Calculated properties

crystal; space group; case; method; calculated band gap [eV]; experiment
Cs2PdHgI6; I4/mmm; -; HSE06; 1.68; -
(110)-oriented B1 lithium chloride surface; -; 8.9 Å film; r2SCAN; 5.80; bulk LiCl (NaCl structure, Fm-3m): band gap 9.4 eV
Ru2PtNi intermetallic; Pmmm; (110) slab, 6.5 Å film; PBEsol; 0.00; -
Li2TaNbO6; C2; -; PBE; 3.84; -
(10-10)-oriented Pb6S5Se surface; P-3m1; 3.6 Å film; PBEsol; 0.83; -
alpha-tin(II) oxide; P4/nmm; 2D sheet, 4 layers; PBE; 0.27; SnO (P4/nmm): optical gap 4.2 eV (nanostructure, 1 layer, electron energy-loss onset)
(0001)-oriented β-trisilicon tetranitride surface; -; 7.3 Å film; PBEsol; 1.90; bulk Si3N4 (amorphous): band gap 5.0 eV (298 K)
NaCr2S4; P2/m; (110) surface, 9.0 Å film; PBE; 0.00; -